{"formula": "MoSeTe", "sg": "No. 186", "case": "two-dimensional (2D) nanosheet, 1 layer", "xc": "LDA (VWN)", "calculated Eg^dir [eV]": 1.291}
{"formula": "ordered AlSe0.5S0.5", "sg": "No. 186", "case": "two-dimensional (2D) nanosheet, 3 layers", "xc": "PBE+D3", "calculated Eg^dir [eV]": 2.461}
{"formula": "B2AlN3 (1 0 0)", "sg": "No. 119", "case": "8.2 Å film", "xc": "SCAN", "calculated Eg^dir [eV]": 1.867}
{"formula": "CdI2-type HfSe2", "case": "two-dimensional (2D) nanosheet, 3 layers", "expt.": "bulk HfSe2 (1T, P-3m1): smallest direct gap 2.02 eV (reflectivity)", "xc": "GLLB-SC", "calculated Eg^dir [eV]": 2.119}
{"formula": "trirutile-type MgBi2O6 (1 0 0)", "case": "9.7 Å film", "expt.": "bulk MgBi2O6 (P42/mnm): band gap 1.8 eV (powder, optical band gap)", "xc": "DFT-LDA", "calculated Eg^dir [eV]": 0.567}
{"formula": "ordered InTe0.5Se0.25S0.25", "sg": "No. 6", "case": "two-dimensional (2D) nanosheet, 2 layers", "xc": "HSE06@PBE", "calculated Eg^dir [eV]": 1.278}
{"formula": "SnGeSi4 (0 1 0)", "sg": "No. 44", "case": "8.0 Å film, hydrogen-capped", "xc": "GLLB-SC", "calculated Eg^dir [eV]": 1.442}
{"formula": "Al5P2As2Sb", "sg": "Imm2", "case": "(010) surface, 8.1 Å film", "xc": "HSE", "calculated Eg^dir [eV]": 1.751}
{"formula": "Al2PAs", "sg": "R3m", "case": "(11-20) surface, 3.9 Å film", "xc": "RPBE", "calculated Eg^dir [eV]": 2.261}
{"formula": "BiSb", "sg": "R3m", "case": "(11-20) surface, 11.0 Å film", "xc": "GGA-PBEsol", "remark": "doubtful: the gap is so narrow that the bands may be crossed or inverted", "calculated Eg^dir [eV]": 0.224}
{"formula": "RbLiO", "sg": "No. 194", "xc": "HSE06@PBE", "calculated Eg^dir [eV]": 4.379}
{"formula": "PbF2 (0 0 1)", "sg": "No. 19", "case": "4.0 Å film", "expt.": "bulk PbF2 (cubic, Fm-3m): band gap 5.0 eV", "xc": "HSEsol", "calculated Eg^dir [eV]": 6.469}
{"formula": "rutile (TiO2)", "case": "(0 0 1) surface plane, 7.4 Å film", "expt.": "bulk TiO2 (rutile, P42/mnm): smallest direct gap 3.2 eV", "xc": "HSE", "calculated Eg^dir [eV]": 3.222}
{"formula": "hexagonal CsCdBr3 (10-10)", "case": "19.8 Å film", "expt.": "bulk CsCdBr3 (P63/mmc): optical gap 4.1 eV (experimental value quoted from earlier work)", "xc": "HSE06@PBE", "calculated Eg^dir [eV]": 4.104}
{"formula": "ordered ZnS0.5Se0.5 (11-20)", "sg": "No. 160", "case": "4.0 Å film", "xc": "revPBE+D3(BJ)", "calculated Eg^dir [eV]": 2.703}
{"formula": "SbBr3", "sg": "No. 12", "case": "two-dimensional (2D) nanosheet, 2 layers", "xc": "LDA (VWN)", "calculated Eg^dir [eV]": 2.306}
{"formula": "Al2NP (11-20)", "sg": "No. 156", "case": "5.2 Å film", "xc": "HSE", "calculated Eg^dir [eV]": 2.484}
{"formula": "rock-salt RbBr (1 1 0)", "sg": "No. 225", "case": "12.1 Å film", "expt.": "bulk RbBr (Fm-3m): optical gap 6.6 eV (lowest absorption peak)", "xc": "DFT-LDA", "calculated Eg^dir [eV]": 3.890}
{"formula": "Mg3SeTe2 (10-10)", "sg": "No. 186", "case": "7.8 Å film", "xc": "GGA-PBE", "calculated Eg^dir [eV]": 2.248}
{"formula": "HfSiO4", "sg": "I41/amd", "case": "(110) surface, 4.7 Å film", "xc": "GGA-PBE", "calculated Eg^dir [eV]": 3.938}
{"formula": "rutile MgF2 (1 0 0)", "sg": "No. 136", "case": "4.7 Å film", "expt.": "bulk MgF2 (P42/mnm): band gap 12.0 eV", "xc": "HSE06@PBE", "calculated Eg^dir [eV]": 8.655}
{"formula": "BaCl2", "case": "film, in (001) orientation,, about 9 Å thick, with I for the outermost Cl", "xc": "r²SCAN+D4", "calculated Eg^dir [eV]": 4.792}
{"formula": "rhombohedral GeSe", "case": "two-dimensional (2D) nanosheet, 2 layers", "expt.": "GeSe (Pnma): smallest direct gap 1.52 eV (nanostructure, 4 layers, diffuse reflectance)", "xc": "GGA-PBEsol", "calculated Eg^dir [eV]": 1.404}
{"formula": "In2GaAlN4", "sg": "P3m1", "case": "(11-20) surface, 6.7 Å film", "xc": "HSE06@PBE", "calculated Eg^dir [eV]": 1.893}